Calculated properties

Compound, Space group, System, Method, Remark, Result, experiment
MgCd3Te4, "P-43m, #215", -, r²SCAN, -, volume 35 Å³ per atom, -
B3PN2, "Imm2, #44", -, GGA-PBEsol, -, Hill-averaged shear modulus G_H 251.4 GPa; Hill-averaged Young's modulus 576.7 GPa; largest normal-mode wavenumber at the simulation cell's Brillouin-zone center 992.4 cm^-1; ΔE_mix vs. F-43m BP and F-43m BN 441.8 meV atom⁻¹; Hill-averaged Poisson ratio 0.147; empirical-model Hv 37.97 GPa, -
calcium cyanamide (CaCN2), "R-3m, #166", -, GGA-PBE, -, m_e* 0.62 m_e, -
Sc2AlN3, "I4/mmm, #139", -, LDA, -, volume 10 Å³ per atom, -
TaMo3, "P4/mmm, #123", at the lattice parameters of WMo3, GGA-PBE, doubtful, density of states within about 0.2 eV of the Fermi energy 0.515 states/eV per atom; average Fermi velocity 6.789 10⁵ m/s, -
zinc-blende CdTe, F-43m, +1% biaxial strain in the (001) plane, PW91, -, m_e* 0.06 m_e, "unstrained CdTe (cubic, F-43m): electron mass 0.096 m_e"
Ta2CuAl5, P4/mmm, -, PW91, -, density of states within about 0.2 eV of the Fermi energy 0.514 states/eV per atom, -
IrAu, P-6m2, -, BLYP, doubtful: it includes the strain energy of another functional's geometry, enthalpy of formation 0.5 eV per atom, -
TaTiC2, P4/mmm, -, GGA-PBEsol, -, elastic stiffness coefficient c13 113.8 GPa; elastic stiffness coefficient c33 704.9 GPa; elastic stiffness coefficient c44 199.1 GPa; Hill-averaged Poisson ratio 0.202; polycrystalline P-wave velocity 7.844 km s⁻¹; S-wave velocity of the polycrystalline material 4.796 km s⁻¹, -
fluorite-type NbH2, Fm-3m, +2.4% uniaxial strain along [001], r²SCAN, without LO-TO splitting, highest phonon wavenumber at q = 0 (without LO–TO splitting) 1282 cm^-1, -
diamond-cubic germanium, "Fd-3m, #227", external pressure of 4 GPa, GFN1-xTB (tight binding), -, volume 23 Å³ per atom, "Ge (Fd-3m) at ambient pressure: volume 22.64 Å³/atom (298 K, diffraction)"
LaRh2B2C, "I4/mmm, #139", -, PET-OMat-S (machine-learned potential), -, volume 13 Å³ per atom, -